Within r2SCAN meta-GGA, a neutral La vacancy in La2ScFeO6 in P-1, triclinic (30-atom cell) (remark: not the ground state) is found to have a largest spin moment on one atom of 3.264 μB.
Within r2SCAN meta-GGA, Se substituting for O (site 1 of 2) in Rh2O3(II)-type Fe2O3 in Pbcn (1 in 24) is found to have a largest spin moment on one atom of 4.047 μB.
Within HSE06 hybrid DFT, the (001) surface of K2NiCl4 in I4/mmm, tetragonal (15.0 Å film) is found to have a largest spin moment on one atom of 1.743 μB.
Within r2SCAN meta-GGA, In2CrAlO6 in R3, rhombohedral is found to have a largest spin moment on one atom of 2.567 μB.
Ba2CoB2O6 in C2/m was studied in HSE06 hybrid DFT (remark: not the ground state), where its largest spin moment on one atom equals 2.721 μB.
In experiments on Sr2CoTeO6 (P21/c), the ordered moment is 2.15 μB (for Co, 2.9 K, neutron powder diffraction). Within r2SCAN meta-GGA, double perovskite Sr2CoTeO6 is found to have a largest spin moment on one atom of 2.634 μB.
Within HSE06 hybrid DFT, the (110) surface of Y2NiF8 in C2/m (11.0 Å film) is found to have a largest spin moment on one atom of 1.791 μB.
Within MS-B86bl, BaMnWO6 in P312 is found to have a largest spin moment on one atom of 2.756 μB.